Calculated properties

crystal	symmetry	system	lab value	method	result
HfSn3SSe7	P3m1	-	-	r2SCAN+D3(BJ)-ATM+SOC	enthalpy of formation -0.73 eV/atom
LiOsBi2O6	R3	-	-	SevenNet-0 (machine-learned potential)	average volume per atom 13.2 Å³/atom
CuGaSeTe	R3m	-	CuGaSeTe (I-42d): band gap = 1.4 eV (film, optical transmittance and reflectance)	WC	calculated electronic band gap 0.00 eV
Nb7C2N5	Immm	+1% biaxial strain in the (010) plane	-	PET-OMAD-S (machine-learned potential)	average volume per atom 10.9 Å³/atom